First-principles data

crystal, space group, case, functional, theoretical Eg [eV], measured
SnW2TaS8, #8, "nanosheet, 2-layer slab", HSE06+D3(BJ), 0.00, -
(11-20) ZnRu4V3 surface, #166, d_slab = 6.3 Å, DFT-r2SCAN, 0.00, -
Pd7Ni5, -, "(100) film, about 11 Å thick, with Au for the outermost Ni", DFT-r2SCAN, 0.00, -
chalcopyrite zinc silicon phosphide, -, -, mBEEF, 1.87, "band gap 2.1 eV (chalcopyrite, earlier experiments on single crystals)"
Al3ZnLi2Ni3Sc3, #44, -, DFT-PBEsol, 0.00, -
(100) AuPt2 surface, #139, d_slab = 8.4 Å, v2-sregTM, 0.00, -
CaLa2ThN4, I4/mmm, -, DFT-HSE06, 1.07, -
(110) Zn2AgSc surface, #216, d_slab = 6.8 Å, HSE03, 0.00, -
NiTaB, #63, -, HSE12s, 0.00, -
(001) TaZrO4 surface, #14, d_slab = 7.9 Å, DFT-HSE06, 0.00, -
(11-20) NiMnF6 surface, #148, d_slab = 12.4 Å, HISS, 0.76, -
(10-10) SnPtLu surface, #189, d_slab = 6.4 Å, HISS, 0.00, -